Calculated properties

| compound | space group | system | method | remark | result | observed |
|---|---|---|---|---|---|---|
| Al5As3Se3 | Pmm2 | - | HSE | - | theoretical min. direct gap 2.114 eV; hole effective mass (harmonic mean over directions) 0.965 m_0 | - |
| L21 MnCo2Si | - | +2% biaxial strain in the (111) plane | HSE | - | electronic density of states near the Fermi level (within about 0.2 eV) 0.237 states/eV per atom; degree of spin polarisation around EF 43.61 %; largest single-site spin moment (m_max) 3.489 μ_B | unstrained MnCo2Si (L21, Fm-3m): ordered moment = 3.6 μB (for Mn) |
| Hf6Zn4CdSi | Cmmm | - | GGA-PBEsol | - | V/N 17.7 Å³/atom | - |
| ordered Y4FeIn0.5Ga2.5 | I4/mmm | - | PET-OMat-S (machine-learned potential) | - | ΔHf -0.40 eV atom⁻¹ | - |
| MgGeIn2Ga2O8 | Cm | - | r²SCAN | - | average Ga-site bond length (first coordination sphere) 1.981 Å | - |
| ordered Cu2MgSi0.5Ge0.5S4 | Amm2 | - | HSE12s | - | theoretical min. direct gap 2.527 eV | - |
| CuMn2InTe4 | I-42m | - | GGA-PBEsol | - | total magnetic moment per atom 0.00 μB per atom | - |
| Pt4In3Ge | I4/mmm | - | optPBE-vdW | - | electronic density of states near the Fermi level (within about 0.2 eV) 0.375 states/eV per atom | - |
| C11H17NSe3 | P1 | - | HISS | - | theoretical min. direct gap 4.136 eV | - |
| Co3Pd | P-6m2 | spins ferromagnetic | HSE | - | theoretical band gap 0.00 eV | - |
| Si3C4 | C2/m | +4.5% shear strain between [100] and [010] | HSE | - | average distance from each atom to its closest neighbor 1.695 Å; minimum first-shell coordination distance d_min of C 1.560 Å; maximum first-shell bond length around carbon 1.919 Å | - |
| Cr3Si-type Nb3Si | - | - | GGA-PBEsol | - | V/N 16.2 Å³/atom | Nb3Si (Pm-3m): volume = 18.79 Å³/atom (diffraction) |
| FeAl6Ge2 | P-62m | - | AM05 | - | electronic density of states near the Fermi level (within about 0.2 eV) 0.285 states/eV per atom | - |
| C4H12AgN2O6 | C2/c | - | vdW-DF-cx | doubtful: it includes the strain energy of another functional's geometry | ΔHf -0.60 eV atom⁻¹ | - |
| Ti5Pt3Ni2Ge5 | C2 | at 5 GPa | HSE | - | V/N 15.9 Å³/atom | - |
| Cd2TeSO8 | P-4m2 | - | GGA-PBEsol | - | CBM effective mass 0.46 m_0 | - |